{"formula": "BiTaO4", "sg": "Pbcn", "xc": "r2SCAN", "ρ [g cm⁻³]": 8.83, "E_hull (compound itself excluded from the hull) [meV atom⁻¹]": 31, "energy of cohesion [eV atom⁻¹]": 6.00, "measured": "BiTaO4 (phase not stated): density = 9.149 g/cm³ (from XRD lattice parameters)"}
{"formula": "Mo26U", "sg": "#229", "xc": "r2SCAN", "incompressibility [GPa]": 264}
{"formula": "TlCsI4", "sg": "#14", "case": "neutral Tl-site vacancy (VTl), at the Tl-rich extreme", "xc": "r2SCAN+rVV10", "defect formation energy [eV]": 2.47}
{"formula": "W2Co3Si", "sg": "P63/mmc", "case": "(11-20) surface, no spin", "xc": "PBEsol", "E_vac − EF [eV]": 4.66}
{"formula": "TaTlF8", "sg": "#65", "xc": "r2SCAN+rVV10", "modulus of rigidity [GPa]": 21, "modulus of elasticity in tension [GPa]": 53}
{"formula": "ordered BeSn0.5Si0.5P2", "sg": "#82", "xc": "HSE06", "calculated min. direct gap [eV]": 1.91}
{"formula": "K4BaCu6O12", "sg": "Cmmm", "xc": "r2SCAN+U", "Wulff-shape surface energy Σγ_hkl A_hkl/ΣA_hkl [J/m^2]": 0.37, "surface area fraction of the dominant form on the equilibrium crystal shape [%]": 68, "equilibrium crystal shape (ECS) flatness": 1.68, "crystal elongation from the Wulff construction": 2.59, "Wulff crystal sphericity": 0.74, "formation energy of a 5 nm nanoparticle [eV atom⁻¹]": -1.144}
{"formula": "MnSiN2", "sg": "#33", "xc": "HSE06", "maximum local magnetic moment [Bohr magnetons]": 4.01, "net magnetization [T]": 0.00, "energy change from FM to the most stable non-FM ordering [meV per magnetic atom]": -197}
{"formula": "La23PdO48(010)", "sg": "#6", "xc": "r2SCAN", "remark": "perhaps lowered by a distortion", "surface energy per unit area [J/m^2]": 0.94}
{"formula": "Al2ZnGeSb4(113)", "sg": "#111", "xc": "r2SCAN+rVV10", "surface energy per unit area [J/m^2]": 0.76}
{"formula": "CaAl2As2", "sg": "R-3m", "case": "elements: metals", "xc": "r2SCAN+rVV10", "lowest antisite pair formation energy [eV]": 3.68}
{"formula": "L12 Al3Sc", "xc": "r2SCAN", "modulus of rigidity [GPa]": 80, "modulus of elasticity in tension [GPa]": 188, "measured": "shear modulus = 68.4 GPa (polycrystal, ultrasonic pulse echo), Young's modulus = 166 GPa (L1_2, 298 K)"}
{"formula": "Zn6SiCl16", "sg": "#217", "case": "Al incorporated on the Zn sublattice (AlZn)", "xc": "the study of a defect in HSE06 (with r2SCAN's lattice and size correction)", "ionisation energy of the Al donor (E_CBM − ED) from HSE06 [eV]": 1.21, "defect acceptor charge transition level (CTL) relative to EV from the HSE06 hybrid functional [eV]": 4.68, "HSE06 energy separation between the deepest defect level and the nearest band edge [eV]": 1.21}
{"formula": "AlPdRuSi", "sg": "#123", "xc": "r2SCAN", "modulus of rigidity [GPa]": 59, "modulus of elasticity in tension [GPa]": 158}
{"formula": "Cu17NiP9", "sg": "#119", "xc": "r2SCAN", "magnetic moment per atom [μB per atom]": 0.00}
{"formula": "infinite-layer NiLaO2(001)", "xc": "RPBE", "ΔE_ads(CO) at the RPBE level [eV]": -0.74}
{"formula": "Ti2HfScN4", "sg": "#194", "xc": "r2SCAN", "magnetic moment per atom [μB per atom]": 0.00}
{"formula": "CsKLa2Th2Ti2O12", "sg": "Pmma", "xc": "r2SCAN", "atomic volume [A^3/atom]": 15.7}
{"formula": "Co2LaB2C(110)", "sg": "#139", "xc": "r2SCAN+rVV10", "surface energy per unit area [J/m^2]": 1.53}
{"formula": "Ac5AgS4", "sg": "P4/mmm", "xc": "r2SCAN+rVV10", "ρ [g cm⁻³]": 7.76, "E_hull (compound itself excluded from the hull) [meV atom⁻¹]": 51, "energy of cohesion [eV atom⁻¹]": 5.33, "electronic density of states at the Fermi level N(EF) [per eV per atom]": 0.61}
{"formula": "HfTiC", "sg": "P63/mmc", "case": "(0001) surface", "xc": "PBEsol", "surface energy per unit area [J/m^2]": 2.00}
{"formula": "Ti4Au2C2N", "sg": "P-3m1", "xc": "r2SCAN", "incompressibility [GPa]": 195}
{"formula": "Nb4HoSe8", "sg": "#194", "xc": "r2SCAN+rVV10", "remark": "4f moments left out; the magnetic order is undecided", "magnetic moment per atom [μB per atom]": 0.04}
{"formula": "CrCa2N3", "sg": "#2", "xc": "r2SCAN", "E_f [eV atom⁻¹]": -1.16}
{"formula": "CrTeO6", "sg": "#4", "xc": "r2SCAN+rVV10", "magnetic moment per atom [μB per atom]": 0.00}
{"formula": "FeWN2", "sg": "P63/mmc", "case": "(0001) surface", "xc": "r2SCAN", "E_vac − EF [eV]": 3.58}
{"formula": "Pb3ZnTi4O12", "sg": "R3", "case": "(10-14) surface", "xc": "r2SCAN", "surface energy per unit area [J/m^2]": 0.61}
{"formula": "Sc5ON4", "sg": "I4/m", "case": "(310) surface", "xc": "r2SCAN", "surface energy per unit area [J/m^2]": 1.39}
{"formula": "zinc blende Ge0.5Si0.5", "case": "Ga incorporated on the Si sublattice (GaSi)", "xc": "the study of a defect (r2SCAN, against HSE06's band edges)", "defect formation energy at mid-gap under the most favorable growth conditions [eV]": 0.00}
{"formula": "half-Heusler NiMnSb(110)", "sg": "#216", "xc": "learned potential, on a structure that it relaxed and DFT didn't", "MLIP adsorption energy of H (MLIP-relaxed structure, no DFT relaxation) [eV]": -0.50}
{"formula": "Ti6Al2C5", "sg": "R-3m", "xc": "r2SCAN", "atomic volume [A^3/atom]": 11.9}
{"formula": "AgTlI2", "sg": "#140", "xc": "r2SCAN+rVV10", "atomic volume [A^3/atom]": 32.9, "measured": "volume = 33.30 Å³/atom (diffraction)"}